Calculated properties

Q: What does HSE06 give for KCu₃S₂ (C2/m)?
A: The calculated band gap is 1.53 eV.
When KCu3S2 (C2/m) is measured, the band gap is 1.46 eV (powder, UV-vis absorption).

Q: What does r²SCAN give for ordered Cs₀.₅Li₀.₅H (P4/mmm)?
A: The calculated band gap is 0.96 eV.

Q: What does HSE06 give for lanthanum sulfide bromide (P2₁/c)?
A: The calculated band gap is 3.71 eV.

Q: What does PBE give for LaTiNb₃ (P4/nmm) (no spin)?
A: The calculated band gap is 0.00 eV.

Q: What does rev-vdW-DF2 give for Na2ZrBr6 (R-3)?
A: The calculated band gap is 2.66 eV.

Task: estimate the r²SCAN+rVV10 result for La₃Pd₄ (R3̄).
Answer: calculated band gap 0.00 eV

Task: estimate the HSE06+D3 result for FrSbO₃ (R3̄).
Answer: calculated band gap 4.34 eV

Task: estimate the r²SCAN result for calcium amide (I4₁/amd).
Answer: calculated band gap 3.17 eV

Task: estimate the HSE06 result for TlYO₂Br₂ (Pmmn).
Answer: calculated band gap 1.86 eV

Task: estimate the r²SCAN result for MgZrTeO₆ (P312).
Answer: calculated band gap 3.05 eV

Q: What does r²SCAN give for EuRu₂Ga₂B (P4/mmm)?
A: The calculated band gap is 0.00 eV.

Task: estimate the r²SCAN result for PaOTe (P4/nmm).
Answer: calculated band gap 0.00 eV